First-principles data

Within HISS, Cr$_{5}$B$_{3}$ [I4/mcm, No. 140] (-1.5% biaxial strain parallel to (001)) is found to have an average volume per atom of 8.5 Å^3/atom. In experiments on unstrained Cr5B3 (I4/mcm), the volume is 9.18 Å³/atom (diffraction).
Within MVS, BiScCaRaO$_{6}$ [F-43m, No. 216] (remark: doubtful) is found to have a directionally averaged hole effective mass (harmonic mean) of 1.238 m_e.
Within r2SCAN, Ni$_{5}$Si [Cmmm, No. 65] (-0.8% biaxial strain parallel to (001)) is found to have a total magnetic moment per atom of 0.29 μ_B/atom.
Within LDA, L12 GaFe$_{3}$ [Pm-3m, No. 221] (+2% strain along the [110] axis, no transverse cell relaxation) is found to have an electronic density of states near the Fermi level (within about 0.2 eV) of 0.625 states/eV per atom, a ⟨v$_{F}$⟩ of 2.462 10⁵ m/s, a DOS spin polarization near E$_{F}$ of -9.08 % and a maximum local spin moment of 2.327 μB. In the lab, unstrained GaFe3 (Fm-3m) shows an ordered moment of 1.7 μB (for Fe).
Ga$_{3}$InN$_{3}$As [R3m, No. 160] was studied in GFN1-xTB (tight binding) (remark: doubtful: it relaxed to a cell whose proportions differ from the given one's by over 8%; without LO-TO splitting), where its highest phonon wavenumber at q = 0 (without LO–TO splitting) equals 452 cm-1.
AgLaCaSSe$_{2}$ [Cmcm, No. 63] was studied in HSE06, where its calculated minimum direct band gap equals 2.487 eV.
RhMoTi$_{2}$ [Fm-3m, No. 225] was studied in WC (remark: doubtful: it includes the strain energy of another functional's geometry), where its ΔH$_{f}$ equals -0.54 eV per atom.
Within LDA, NbLu$_{3}$O$_{7}$ [Pnma, No. 62] (remark: doubtful) is found to have an electron band mass of 2.57 m_e.
Within LDA, MnMo$_{2}$ [I4/mmm, No. 139] (remark: not the ground state) is found to have a total magnetic moment per atom of 0.13 μ_B/atom.
Within r²SCAN+D3(BJ), 1T-niobium disulfide (external pressure of 2 GPa) is found to have an average volume per atom of 18.5 Å^3/atom.
Within TPSS, Ga$_{3}$In$_{3}$NSb$_{5}$ [Pmm2, No. 25] is found to have a calculated band gap of 0.00 eV.
Within PET-OMat-S (machine-learned potential), BaLi4As2 [R-3m] is found to have an average volume per atom of 20.9 Å^3/atom.
URhGa5 [#123] (+2.4% [100] uniaxial strain, lateral dimensions fixed) was studied in MACE-MPA-0 (machine-learned potential), where its lowest optical-branch frequency at the BZ center (negative for an imaginary mode) equals 94.35 cm-1.
Within HSE06, ordered Ba$_{0.5}$Ca$_{1.5}$Rh$_{3}$Cu [R3m, No. 160] (-2.4% uniaxial deformation along [0001]) is found to have an average volume per atom of 17.8 Å^3/atom.
NbHf$_{2}$Ge$_{2}$ [P4/mbm, No. 127] was studied in PET-OMat-S (machine-learned potential), where its lowest optical-branch frequency at the BZ center (negative for an imaginary mode) equals 70.55 cm-1.
Mo$_{8}$Cu [I4/mmm, No. 139] (fixed TiMo$_{8}$ cell) was studied in PBEsol, where its electronic density of states near the Fermi level (within about 0.2 eV) equals 0.797 states/eV per atom, its modulus of rigidity (Hill average) equals 80.55 GPa, its modulus of elasticity (Hill average) equals 216.9 GPa, its C$_{11}$ equals 318.6 GPa, its C$_{12}$ equals 207.9 GPa and its C$_{13}$ equals 165.2 GPa.
Pb$_{4}$SrSe$_{4}$S [Immm, No. 71] (-3% biaxial strain parallel to (100)) was studied in r2SCAN, where its average volume per atom equals 28.1 Å^3/atom.
Ru2Rh4Ni5 [P-1] was studied in r2SCAN, where its calculated band gap equals 0.00 eV.
W$_{5}$MoNb [Cm, No. 8] (+3% biaxial strain parallel to (001)) was studied in r2SCAN, where its calculated band gap equals 0.00 eV.
Within HSE06+D3, Sn$_{2}$ZrS$_{2}$Se$_{4}$ [Cm, No. 8] (external pressure of 1 GPa) is found to have an average volume per atom of 24.6 Å^3/atom.
Li2CaMgCl6 [R3] was studied in PBEsol, where its ΔH$_{f}$ equals -2.04 eV per atom.
C$_{18}$H$_{14}$O$_{2}$Se$_{2}$ [P-1, No. 2] was studied in rVV10, where its bulk modulus B$_{0}$ equals 15 GPa.
C$_{19}$H$_{14}$F$_{6}$N$_{2}$ [P-1, No. 2] (external pressure of 1.5 GPa) was studied in MGGAC, where its calculated band gap equals 2.03 eV.
Within r²SCAN+D3(BJ), Ta8SeS3 [I4mm] (at 6 GPa) is found to have an average volume per atom of 16.4 Å^3/atom.
B$_{4}$BiAsSb$_{2}$ [Amm2, No. 38] (+1.6% (001) biaxial strain, out-of-plane dimension fixed) was studied in B3PW91, where its lowest photon energy hν with α ≥ 10 μm⁻¹ equals 3.416 eV, its reflectance R at λ = 589 nm equals 29.80 %, its index of refraction n for 589 nm light equals 3.404, its imaginary refractive index (589 nm) equals 0.039, its index of refraction n for 193 nm light equals 2.591 and its imaginary refractive index (193 nm) equals 3.460.
Within PBEsol, ZrRuCo4 [F-43m] (+2% biaxial strain in the (001) plane) (remark: doubtful) is found to have a strain energy of 9.702 meV/atom.
Within HSE06, Tl$_{3}$RbCs$_{2}$I$_{6}$ [C2/m, No. 12] is found to have an average Cs-site bond length (6 nearest neighbors) of 3.838 Å.
Within PBEsol+DMFT, Ga$_{5}$CoFe$_{4}$ [P4/mmm, No. 123] is found to have a largest local d moment surviving at long times in the paramagnet of 0.711 μB, a max. instantaneous d moment of 1.816 μB and a quasiparticle mass enhancement of 1.799.
WCl6 [R-3] (at 1.5 GPa) was studied in HLE17, where its calculated band gap equals 1.76 eV.
ordered MgS$_{0.5}$Se$_{0.25}$Te$_{0.25}$ [P-4m2, No. 115] was studied in PET-OMAD-S (machine-learned potential), where its bulk modulus B$_{0}$ equals 47 GPa.
Ga$_{4}$Ca$_{2}$Na [Immm, No. 71] (-0.75% biaxial strain parallel to (100)) was studied in MACE-MPA-0 (machine-learned potential) (remark: doubtful: it relaxed to a cell whose proportions differ from the given one's by over 8%), where its strain energy equals 0.503 meV/atom and its mean in-plane normal stress in the tension-positive convention equals -0.451 GPa.
Within PBEsol, CrSrO$_{2}$ [P4/mmm, No. 123] (+2% biaxial strain parallel to (100)) is found to have a maximum local spin moment of 2.858 μB, a strain energy of 7.514 meV/atom and a mean in-plane normal stress in the tension-positive convention of 4.666 GPa.